Simulation summary

Compound & Space group & System & Method & Remark & Result & measured \\
\hline
Ga$_{0.875}$Fe$_{0.125}$P & F$\bar{4}$3m, No. 216 & random solid solution & DFT (r2SCAN) & HSE06's gap comes out narrower than the semilocal one, so one of them is wrong & energy of formation -0.43 eV/atom & - \\
CsMnF$_{4}$(110) surface & P4/n, No. 85 & F-terminated, with F and CsMn beneath, from the bulk band edges & hybrid DFT (HSE06) & - & ionization energy 7.38 eV & - \\
BeZnSi$_{2}$P$_{4}$ & I$\bar{4}$, No. 82 & point defect Ce$_{Zn}$ & r2SCAN with HSE06 band edges & - & zero phonon line (hole capture at charge 0) 1.74 eV; relaxation energy (hole capture at charge 0) 0.30 eV; mean phonon energy (hole capture at charge 0) 22 meV; classical barrier to nonradiative capture (hole capture at charge 0) 1.76 eV; emission peak if radiative (hole capture at charge 0) 1.44 eV; emission width at 300 K (hole capture at charge 0) 0.30 eV & - \\
V$_{2}$Te$_{2}$O$_{9}$ & P2$_{1}$/c, No. 14 & point defect Mo$_{V}$, atomic position 4e: -0.0, 0.25, 0.04 & r2SCAN with HSE06 band edges & further charges may be stable & emission width at 300 K (hole capture at charge 0) 0.58 eV & - \\
scrutinyite-type SnO$_{2}$(110) surface & - & O-terminated, with Sn beneath, from the bulk band edges & hybrid DFT (HSE06) & - & ionization energy 8.83 eV & SnO2 (rutile, P42/mnm): ionisation energy = 8.5 eV \\
Ru$_{2}$Si(001) surface & C2/m, No. 12 & Ru-terminated, with Ru and Si beneath & DFT (r2SCAN) & - & work function 4.59 eV & - \\
hexagonal La2O3 & P-3m1 & Ge on La's site next to N on O's site & PBE0 & Ge_La–N_O(+6) may not be converged; Ge_La–N_O(+5) may not be converged & transition level above valence band (+6/+5) 1.69 eV & - \\
MgAl$_{2}$Se$_{4}$ & R$\bar{3}$m, No. 166 & point defect Mg$_{Al}$ & hybrid DFT (HSE06) & further charges may be stable & transition level above valence band (0/-1) 0.31 eV; transition level below conduction band (0/-1) 1.77 eV & - \\
orthorhombic perovskite CaZrS$_{3}$ & - & point defect Nb$_{Zr}$, under the most favorable growth conditions for the defect & r2SCAN with HSE06 band edges & further charges may be stable & formation energy with Fermi level at valence band top (charge +1) -0.44 eV; formation energy with Fermi level at valence band top (charge 0) 1.00 eV; formation energy with Fermi level at valence band top (charge -1) 2.74 eV; formation energy with Fermi level at valence band top (charge -2) 4.76 eV & - \\
ZnGa$_{2}$VO$_{6}$(11$\bar{1}$) surface & C2/c, No. 15 & ZnO-terminated, with Ga beneath & r2SCAN+U & - & surface energy 0.98 J/m2 & - \\
monoclinic Ga$_{2}$O$_{3}$ & - & Zr$_{Ga}$-Be$_{Ga}$ pair & hybrid DFT (HSE06) & - & transition level above valence band (+1/0) 0.68 eV; transition level below conduction band (+1/0) 3.50 eV & - \\
YOF & R-3m & P migration by the interstitial mechanism, rhombohedral, charge -1 & DFT (r2SCAN) & - & migration barrier (in all three dimensions) 1.10 eV & - \\
ordered GeSe$_{0.875}$S$_{0.125}$ & P$\bar{1}$, No. 2 & point defect Se$_{Ge}$, Wyckoff 2i, at 0.35 0.46 0.12 in direct coordinates & r2SCAN+rVV10 with HSE06 band edges & further charges may be stable & transition level above valence band (0/-2) 0.73 eV; transition level below conduction band (0/-2) 0.68 eV & - \\
Hf$_{9}$Mo$_{4}$Si(0001) surface & P6$_{3}$/mmc, No. 194 & terminated by a half layer of Mo, with 3 Hf beneath & DFT (r2SCAN) & - & work function 3.27 eV & - \\
BaTi$_{5}$O$_{11}$ & P2$_{1}$/c, No. 14 & point defect N$_{O}$, Wyck. 4e, frac. coords 0.48 0.24 0.24, defect's lowest-energy growth limit & r2SCAN with HSE06 band edges & further charges may be stable & formation energy with Fermi level at valence band top (charge +3) -3.62 eV; formation energy with Fermi level at valence band top (charge +2) -1.74 eV; formation energy with Fermi level at valence band top (charge +1) 0.21 eV; formation energy with Fermi level at valence band top (charge 0) 2.41 eV; formation energy with Fermi level at valence band top (charge -1) 4.34 eV & - \\
ZnInPS & R3m, No. 160 & point defect V$_{P}$ & r2SCAN with HSE06 band edges & further charges may be stable & zero phonon line (hole capture at charge 0) 0.88 eV; relaxation energy (hole capture at charge 0) 0.27 eV; mean phonon energy (hole capture at charge 0) 24 meV; lower bound on the Huang Rhys factor (hole capture at charge 0) 11.1; classical barrier to nonradiative capture (hole capture at charge 0) 0.35 eV; emission peak if radiative (hole capture at charge 0) 0.61 eV & - \\
LaAlO$_{3}$(001) surface & Imma, No. 74 & terminated by a half layer of O, with O beneath & DFT (r2SCAN) & - & outer atoms move out from slab middle (O) -0.30 Å & - \\
Ba$_{5}$ZrN$_{4}$F$_{2}$(010) surface & Amm2, No. 38 & F-terminated, with 2 Ba beneath, from the bulk band edges & DFT (r2SCAN) & The ionisation energy lies outside the usual range, so it may be wrong & ionization energy 1.51 eV & - \\
LiMo$_{2}$SbO$_{8}$(10$\bar{1}$) surface & C2/c, No. 15 & terminated by 2 O, with O beneath, from the bulk band edges & hybrid DFT (HSE06) & - & electron affinity 5.12 eV & - \\
BaAgTeF & P4/nmm, No. 129 & point defect F$_{Te}$ & r2SCAN+rVV10 with HSE06 band edges & further charges may be stable & unpaired electrons (charge +1) 0.00; unpaired electrons (charge -1) 0.00; unpaired electrons (charge -2) 1 & - \\
Cu$_{3}$AsO$_{4}$(331) surface & P$\bar{4}$3m, No. 215 & terminated by 2 O, with CuAs (out of Cu$_{3}$As) and O beneath and, on the other side, terminated by 2 Cu (out of Cu$_{3}$As), with O and O beneath & DFT (r2SCAN) & - & mean tensile surface stress averaged over directions 1.7 N/m & - \\
defect chalcopyrite CdAl$_{2}$Te$_{4}$ & - & point defect F$_{Te}$ & hybrid DFT (HSE06) & - & transition level above valence band (+1/-1) 1.54 eV; transition level below conduction band (+1/-1) 1.03 eV & - \\
W7Mo & Im-3m & (100) surface, ending in half a plane of W over W3Mo & DFT (r2SCAN) & - & work function 3.79 eV & - \\
Ti$_{2}$Pd$_{2}$AlSb & I$\bar{4}$2d, No. 122 & point defect Te$_{Sb}$, under the most favorable growth conditions for the defect & r2SCAN with HSE06 band edges & further charges may be stable & formation energy with Fermi level in mid gap 0.64 eV & - \\